First-principles data

## Pt3 S4 (C2/m)
rev-vdW-DF2 results
mean atomic volume: 17.2 Å³ per atom

## Ag1 Al1 Sc4 Se8 (P4̄2m), +2.4% uniaxial strain along [100], other dimensions held
HSE06 results
⟨dNN⟩: 2.495 Å
shortest bond length from Ag to its first coordination sphere: 2.689 Å
distance from Ag to its farthest first-shell neighbor: 2.689 Å

## Au1 Nb1 (Pnma)
PET-OMat-S (machine-learned potential) results
remark: without LO-TO splitting
ω_max(Γ): 196 1/cm

## Sb1 Se3 Te1 (P2₁/m), at 3 GPa
PET-OMat-S (machine-learned potential) results
remark: doubtful: the cell's symmetry or starting geometry may have kept it from a lower structure
mean atomic volume: 27.8 Å³ per atom

## Al1 Bi2 Fe1 O6 (P4/mmm)
HSEsol results
maximum atom-resolved spin moment: 4.225 μB

## WMo (Fd-3m)
LDA results
mean atomic volume: 15.3 Å³ per atom

## ZrIrSi (Pnma)
r2SCAN results
ρ: 10.75 g/cm3
⟨dNN⟩: 2.566 Å
a: 6.568 Å
unit-cell edge length b: 3.962 Å
length of lattice vector c: 7.395 Å
average distance from the Zr site to its 15 nearest neighbors: 3.043 Å
expt.: a = 6.557, b = 3.942, c = 7.413 Å (orthorhombic Co2Si-type, Pnma setting, powder X-ray diffraction, on the paper's own axes)

## In3AlSb4 (P2/m), +1.2% shear strain between [100] and [010]
HSE06 results
DOS near EF (about ±0.2 eV): 0.496 states/eV per atom

## C7H7NO3Se (P-1)
rVV10 results
bulk modulus K: 17 GPa

## Mg3 O4 Zn1 (Pmmm), +2% biaxial strain in the (100) plane
LDA results
mean atomic volume: 9.5 Å³ per atom

## Ge1 Hf1 Se4 (I4₁/a)
SevenNet-l3i5 (machine-learned potential) results
mean atomic volume: 23.6 Å³ per atom

## Ru2 Ta1 Zr1 (P4/mmm), +2.4% uniaxial strain along [100]
LDA results
DOS near EF (about ±0.2 eV): 0.893 states/eV per atom
Fermi velocity averaged over the Fermi surface: 3.076 10⁵ m/s
tension-positive uniaxial stress: 2.357 GPa

## Mn3 S2 Sn2 (R3̄m)
GAM results
remark: doubtful: it includes the strain energy of another functional's geometry
ΔEf: 0.01 eV per atom

## Mg1 Mo1 N2 (P6₃/mmc)
mTASK results
calculated smallest direct gap: 2.079 eV

## Co1 Ni1 Pt1 Rh1 (Pmmm)
OFR2 results
DOS near EF (about ±0.2 eV): 0.997 states/eV per atom
Fermi velocity averaged over the Fermi surface: 3.607 10⁵ m/s
spin polarisation in the vicinity of the Fermi level: -33.51 %
maximum atom-resolved spin moment: 2.000 μB

## Ti6Fe5Al (Immm), at 8 GPa
OFR2 results
DOS near EF (about ±0.4 eV): 0.788 states/eV per atom

## Al1 Ga1 Pt2 Rh1 (Cmmm), +1.2% biaxial strain in the (100) plane
r2SCAN results
DOS near EF (about ±0.2 eV): 0.243 states/eV per atom
elastic strain energy: 3.792 meV atom⁻¹
mean in-plane stress (negative in compression): 3.485 GPa

## Cd2 Hg6 Sr1 (Immm)
AM05 results
DOS near EF (about ±0.2 eV): 0.338 states/eV per atom

## Cs1 F3 Ni1 (Pm3̄m)
PBEsol results
remark: not the ground state; doubtful
CBM effective mass: 1.61 m_e

## Mg3 Pd2 Y1 (P6/mmm)
HSE06 results
remark: without LO-TO splitting
ω_max(Γ): 416 1/cm

## MgY5Mn3Ni3 (Imm2)
PBEsol results
DOS near EF (about ±0.4 eV): 1.211 states/eV per atom
spin polarisation in the vicinity of the Fermi level: -49.70 %
maximum atom-resolved spin moment: 3.490 μB

## O8 V2 W1 (Cmm2), -1% biaxial strain in the (001) plane
r2SCAN results
a: 3.656 Å
unit-cell edge length b: 19.08 Å
length of lattice vector c: 4.032 Å
ρ: 4.886 g/cm3
⟨dNN⟩: 1.734 Å
shortest bond length from V to its first coordination sphere: 1.599 Å

## Ga4As3Sb (P-43m)
LDA results
Voigt–Reuss–Hill shear modulus: 38.98 GPa
polycrystalline Young's modulus (Hill): 98.38 GPa
elastic stiffness constant C11: 105.8 GPa
elastic stiffness constant C12: 50.38 GPa
elastic stiffness constant C44: 48.98 GPa
Hill-averaged Poisson ratio: 0.262

## C10Br8N2 (P21/c), at 1 GPa
optPBE-vdW results
calculated band-gap energy: 2.16 eV